Simulation summary

r2SCAN predicts that ordered GaAs<sub>0.875</sub>Sb<sub>0.125</sub> (space group P-4m2) (remark: without LO-TO splitting) has a highest phonon wavenumber at q = 0 (without LO–TO splitting) of 265 cm⁻¹.
r2SCAN predicts that lead antimonate (Pb<sub>2</sub>Sb<sub>2</sub>O<sub>7</sub>) (space group Imma) has a m<sub>e</sub>* of 0.75 m_0.
r2SCAN predicts that Cu2Sb-type manganese aluminum germanide (P = 20 GPa) has a relative change in volume ΔV/V<sub>0</sub> of -12.00 %.
LDA predicts that InB<sub>4</sub>P<sub>3</sub>As<sub>2</sub> (space group R3m) (P = 6 GPa) has a volume per atom of 13.6 A^3/atom.
r2SCAN-L gives ReRh<sub>2</sub> (space group Immm) a formation energy from the elements of -0.11 eV/atom.
SevenNet-l3i5+D3(BJ) (machine-learned potential) predicts that ordered Mg<sub>0.25</sub>Hg<sub>0.75</sub>S<sub>0.25</sub>Se<sub>0.5</sub>Te<sub>0.25</sub> (space group Cm) (-1.2% equibiaxial strain in (100)) (remark: without LO-TO splitting) has a highest phonon wavenumber at q = 0 (without LO–TO splitting) of 330 cm⁻¹.
GW (G₀W₀@HSE06) gives NaHgSbTe<sub>4</sub> (space group I-4) a calculated E<sub>gap</sub> of 1.92 eV.
PET-OMAD-S (machine-learned potential) predicts that LiMgPtSn (space group F-43m) has a VRH shear modulus G of 39.11 GPa, an isotropic Young's modulus in the Voigt–Reuss–Hill (VRH) scheme of 102.5 GPa, a second-order elastic constant C<sub>11</sub> of 110.9 GPa, a second-order elastic constant C<sub>12</sub> of 80.32 GPa, a second-order elastic constant C<sub>44</sub> of 71.85 GPa and a polycrystalline Poisson's ratio ν (Hill average) of 0.311.
PBEsol predicts that Ru<sub>2</sub>Ga<sub>3</sub> (space group I4/mmm) (+1.5% [100] uniaxial strain, lateral dimensions fixed) has a lowest Γ-point phonon frequency excluding acoustic modes (imaginary reported as negative) of 105.9 cm⁻¹.
LDA predicts that FeCoAl<sub>2</sub> (space group Fm-3m) (P = 15 GPa) (remark: without LO-TO splitting) has a highest phonon wavenumber at q = 0 (without LO–TO splitting) of 417 cm⁻¹.
r2SCAN+D3(BJ) predicts that BiGaO<sub>3</sub> (space group R-3) has a cell length a of 5.130 angstrom, a unit cell dimension c of 19.23 angstrom, a crystallographic density D<sub>x</sub> of 7.429 g/cm³ and a ⟨d<sub>NN</sub>⟩ of 1.994 angstrom.
r2SCAN+rVV10 gives Nb<sub>2</sub>Cr<sub>3</sub>Mo (space group R-3m) a volume per atom of 14.5 A^3/atom.
r2SCAN gives ordered W<sub>0.25</sub>Mo<sub>0.75</sub> (space group Immm) a crystallographic density D<sub>x</sub> of 12.47 g/cm³, a ⟨d<sub>NN</sub>⟩ of 2.732 angstrom, a cell length a of 3.156 angstrom, a lattice parameter b of 4.464 angstrom, a unit cell dimension c of 8.919 angstrom and an avg. NN distance at the W site (14 neighbors) of 2.914 angstrom.
r2SCAN gives rock-salt PbSe (space group Fm-3m) (-1.2% uniaxial strain along [111]) a volume per atom of 29.4 A^3/atom. In experiments on unstrained PbSe (Fm-3m), the volume is 28.67 Å³/atom (298 K, diffraction).
r2SCAN predicts that Au<sub>2</sub>In<sub>2</sub>BiSb (space group P-4m2) (+3% equibiaxial strain in (001)) has a volume per atom of 26.4 A^3/atom.
HSE06 predicts that BaSbO<sub>3</sub> (space group P-1) has a volume per atom of 15.2 A^3/atom.